DFT results

Pb3GeO4 (#8) was studied in DFT-LDA, where its cell volume per atom equals 16.7 Å³ per atom. PdNi3 (#123) was studied in EAM (force field), where its cell volume per atom equals 12.0 Å³ per atom. Within GGA-PBE, KRb3Ni2O4 (#38) (biaxially strained by -2.4% in the (001) plane) is found to have a cell volume per atom of 22.3 Å³ per atom. Tl3PBr6 (#225) was studied in PET-OMat-S (machine-learned potential), where its cell volume per atom equals 36.1 Å³ per atom. Within GGA-PBEsol, CaPbF4 (#166) (biaxially strained by -2% in the (0001) plane) is found to have a cell volume per atom of 14.9 Å³ per atom. NiCu2 (#225) was studied in r²SCAN, where its cell volume per atom equals 13.3 Å³ per atom. Within r²SCAN, A15 Cr3Ir (-1.6% uniaxial strain parallel to [110]) is found to have a cell volume per atom of 12.1 Å³ per atom. As measured, unstrained Cr3Ir (Pm-3n) has a volume of 12.71 Å³/atom (diffraction). α-cristobalite germanium oxide (biaxially strained by -1.2% in the (001) plane) was studied in PBE+D3(BJ), where its cell volume per atom equals 14.4 Å³ per atom. Experiment gives unstrained GeO2 (P42/mnm) a volume of 9.26 Å³/atom (diffraction).